Calculated properties

B1 scandium monophosphide was studied in rev-vdW-DF2, where its volume per atom equals 18.5 A^3/atom. Experimentally, it has a volume of 18.74 Å³/atom (diffraction).

One He atom in Al$_{3}$O$_{3}$N (amorphous) was studied in PBE0-D3(BJ) on r2SCAN+rVV10 geometries (remark: not checked against measurements; a learned potential made the glass), where its insertion energy at the most favorable site (from the gas phase, negative when bound, median across 5 cells) equals 0.32 eV.

polar Pca2₁ Hf$_{0.5}$Zr$_{0.5}$O$_{2}$ containing Dy on 18.8% of cation sites together with compensating O-site vacancies on 4.69% of O sites (σ = 0, single SQS configuration, Hf$_{13}$Zr$_{13}$Dy$_{6}$O$_{61}$) was studied in DFT (LDA) (remark: not checked against measurements; the polar phase is strongly distorted; a more distorted form of the stress-free polar phase is lower; 4f levels left out), where its calculated bandgap energy (counting any defect levels) equals 3.74 eV.

a free-standing ZrO$_{2}$ slab (parent phase: cubic Fm-3m, orientation: (110), cation layers: 3) (bare surfaces, constrained to its original symmetry) was studied in PBEsol on r2SCAN+rVV10 geometries (remark: not checked against measurements; keeps its phase only while its symmetry is held), where its surface energy σ (mean of both faces) equals 1.74 J/m2, its relative energy with the bulk monoclinic (P21/c) phase set to zero equals 1464.3 meV per cation and its magnitude of the vacuum potential step across the slab equals 0.00 eV.

3-layer WSe$_{2}$ with AbA BcB CaC stacking (site letters run upward, anions uppercase, doped between two symmetric gate electrodes, Fermi statistics at 300 K, nuclei fixed, step = V$_{above}$ − V$_{below}$ with each vacuum potential extrapolated to mid-height between the outermost atoms) was studied in r2SCAN+rVV10 (remark: this method missed its lab check), where its electrostatic potential difference across the stack at a hole concentration of 3×10¹³ cm⁻² equals -35.7 mV, its electrostatic potential difference across the stack at a hole concentration of 1×10¹³ cm⁻² equals -72.9 mV, its electrostatic potential difference across the stack at a hole concentration of 0.3×10¹³ cm⁻² equals -88.2 mV, its potential step ΔV at zero doping equals -95.2 mV, its potential jump when doped with 0.3×10¹³ e⁻/cm² equals -82.9 mV and its potential jump when doped with 1×10¹³ e⁻/cm² equals -59.1 mV.

gaseous SbCl3(PH3) (name: trichloro(phosphine)antimony) was studied in CCSD(T)//ωB97X-D3(BJ) (remark: not checked against measurements), where its VIE equals 9.86 eV, its vertical electron affinity equals 0.32 eV, its AEA to a weakly bound anionic complex of fragments equals 1.80 eV and its negative-ion vertical detachment energy (ion made up of loosely held fragments) equals 3.65 eV.

atomic H adsorbed on bare monoclinic HfO2(001) (coverage 0.95 per nm²) was studied in r2SCAN+rVV10 (remark: the surface is metastable, as it has a lower form), where its net atoms-in-molecules (Bader) charge on the adsorbate equals 0.58 e, its adsorption-induced vacuum level shift equals -0.08 eV and its absolute net spin population of the adsorbate from Hirshfeld analysis equals 0.04 μB.

Within HSE06 on r2SCAN geometries, an In atom (bonded to 6 O; 3.98 Å from the defect) at interstitial H (charge -1; as a hydroxyl; nearest metals Zn at 2.4 Å, Zn at 2.4 Å, Ga at 3.1 Å, In at 3.4 Å and Ga at 3.4 Å) in amorphous In-Ga-Zn-O (In:Ga:Zn = 1:1:4) (remark: such values missed their lab check, which had only other elements; a learned potential made the glass; metals trap two of the electrons, and in HSE06 such forms are almost never as stable as charge +1) is found to have a QCC C_Q for In-115 of 351 MHz.